| compound | space group | system | functional | computed bandgap [eV] | lab value |
|---|---|---|---|---|---|
| hafnium tin oxide HfSn₃O₈ | P4̄2m | - | HSE06@PBE | 3.39 | - |
| Fe-Co-Ni compound Fe₂CoNi | P4/mmm | -0.5% (001) biaxial strain | DFT (r2SCAN) | 0.00 | - |
| LiZnN | F-43m | - | GW (G0W0@PBE) | 1.43 | band gap 1.91 eV (at an unstated temperature) |
| tantalum tungsten selenide TaWSe₄ | C2/m | +3% strain applied along the [001] axis | vdW-DF | 0.00 | - |